First-principles data

r²SCAN run on LaC2 in Pa-3 finished: cell volume per atom = 18 Å³ per atom [lab value: LaC2 (I4/mmm): volume 16.95 Å³/atom (diffraction)]